When monoclinic HgSr2O2Cl2 (space group C2/m, No. 12) (-1% isotropic strain within the (001) plane) is calculated with r²SCAN, the lowest zone-center optical phonon frequency (negative if imaginary) is 46.43 cm⁻¹, the direction-averaged optical dielectric constant is 3.345 and the directionally averaged long-wavelength refractive index is 1.829.
We ran HSE06 on tetragonal Cs2TeI4 (space group I4/mmm, No. 139) and found that its calculated min. direct gap is 2.521 eV.
When monoclinic ZrHf2S6 (space group Cm, No. 8) is calculated with PBEsol, the polycrystalline P-wave velocity is 4.197 km s⁻¹, the polycrystalline shear wave velocity is 2.498 km s⁻¹ and the θ_D from elastic constants is 294.6 K.
When tetragonal Zn2PbBeS4 (space group I-42m, No. 121) is calculated with PBEsol, the effective mass of electrons is 0.43 m_0.
We ran HSE06 on orthorhombic NiPtCoMn (space group Pmmm, No. 47) (under biaxial strain of +1.5% in the (001) plane, other dimensions fixed) and found that its net magnetization is 1.9 μB/atom.
When trigonal MoAl2Sr2BaO9 (space group P-3m1, No. 164) is calculated with r2SCAN+D3(BJ)-ATM, the ε_s is 28.
We ran PET-OMat-S+D3(BJ) (machine-learned potential) on hexagonal LiRbSe (space group P-6m2, No. 187) (remark: without LO-TO splitting) and found that its highest Γ-point phonon frequency is 363 cm⁻¹.
We ran PBEsol on Si2Ge3C (space group Imm2) (at 10 GPa) and found that its average DOS within approximately ±0.2 eV of the Fermi level is 0.058 states/eV per atom.
We ran PBEsol on Hf8AlPb3 (space group P422) and found that its polycrystalline shear wave velocity is 2.240 km s⁻¹ and its θ_D from elastic constants is 264.2 K.
We ran PBEsol on orthorhombic Sn2Cs2Cl5I (space group Amm2, No. 38) (+1% isotropic strain within the (001) plane) (remark: without LO-TO splitting) and found that its highest Γ-point phonon frequency is 240 cm⁻¹.
We ran LDA on tetragonal AlGa2InP4 (space group P-42m, No. 111) and found that its calculated min. direct gap is 1.254 eV.
When HgO (space group P63mc) is calculated with HSE06 (remark: doubtful: it relaxed to a cell whose proportions differ from the given one's by over 8%), the calculated band-gap energy is 0.0 eV. Experimentally, HgO (Pnma) has a band gap of 2.2 eV (at an unstated temperature).
When trigonal SnCa2Te3 (space group P-3m1, No. 164) is calculated with PBEsol (remark: doubtful), the ε_s is 25.
We ran r²SCAN on GaAlN2 (space group R-3m) (remark: without LO-TO splitting) and found that its highest Γ-point phonon frequency is 716 cm⁻¹.
When monoclinic CuLi5O4 (space group C2/m, No. 12) is calculated with PBEsol+DMFT, the largest screened d-shell local moment in the paramagnetic phase is 0.000 μB and the maximum equal-time d-shell moment is 0.817 μB.
We ran optB88-vdW on Pb2CaSbBr2Cl (space group P4/mmm) and found that its average DOS within approximately ±0.2 eV of the Fermi level is 0.137 states/eV per atom.